Calculated properties

Crystal	Space group	System	Theory	Remark	Result	observed
orthorhombic lithium zinc phosphide	Cmc21	-	HSE06	-	calculated band-gap energy 1.94 eV	LiZnP (F-43m): band gap = 2.04 eV (optical measurement at room temperature)
KN3	R-3m	-	r2SCAN	-	static dielectric constant 4.2	KN3 (I4/mcm): static permittivity = 6.9
tetragonal YbCs2Cl4	I4/mmm	-	PBEsol	-	frequency of the lowest Γ-point optical mode (negative values denote imaginary frequencies) 35.57 1/cm	-
YRh2Sn	I4/mmm	+1.5% shear strain between [110] and [001]	PET-OMAD-S (machine-learned potential)	-	strain-induced change in total energy 0.871 meV atom⁻¹; shear stress 1.038 GPa	-
Ga2BN2P	Imm2	-	PBEsol on HSE06 bands + spin-orbit coupling	-	mean mobility of electrons over crystal directions at 300 K 459.2 cm²/(V s); hole mobility μh at 300 K (averaged over directions) 205.0 cm²/(V s)	-
spinel CdIn2O4	Fd-3m	+1% uniaxial strain along [001], other dimensions held	HSE06	-	calculated band-gap energy 2.48 eV	-
orthorhombic FeMnNb4Ta4	Cmmm	uniaxially strained by +2.4% along [010]	MACE-MPA-0 (machine-learned potential)	-	strain-induced change in total energy 6.409 meV atom⁻¹; uniaxial stress (+ tensile, − compressive) 5.277 GPa	-
orthorhombic copper metasilicate	Pmma	uniaxially strained by +3% along [010]	r²SCAN+D3(BJ)	not the ground state; doubtful	a 8.658 angstrom; unit cell dimension c 4.518 angstrom	CuSiO3 (orthorhombic, CuGeO3 type, Pmma): a = 8.774, b = 2.833, c = 4.636 Å (powder, standard setting, X-ray diffraction, on the paper's own axes)
CoSi	Pnma	-	MS1	-	near-Fermi-level density of states (DOS, window half-width ≈ 0.4 eV) 0.432 states/eV per atom	-
hexagonal YHBr2	P63/mmc	-	HSE06+D3	-	mean atomic volume 22.6 Å³/atom	-
TaMoB2	C2	-	r²SCAN+SOC	-	mean atomic volume 10.7 Å³/atom	-
tetragonal SnCd2SiP4	I-4	biaxially strained by +1.2% in the (110) plane	PBEsol	doubtful	static dielectric constant 14.8	-
Li5AgH4At2	C222	-	r2SCAN	without LO-TO splitting	ω_max(Γ) 901 1/cm	-
trigonal In3Ir2	P-3m1	-	vdW-DF-C09	-	mean atomic volume 19.6 Å³/atom	-
LiNbRhTl	F-43m	-	PET-OMat-S (machine-learned potential)	-	bulk modulus B0 129 GPa	-
cubic AcSCl	F-43m	biaxially strained by -0.5% in the (111) plane	r2SCAN	-	a 7.050 angstrom; ρ_calc 5.585 g/cc; average nearest-neighbor distance ⟨dNN⟩ 3.048 angstrom; minimum distance from Cl to its nearest neighbors 3.049 angstrom; maximum first-shell Cl–neighbour separation r_max 3.062 angstrom; εzz (z normal to the (111) plane) 0.584 %	-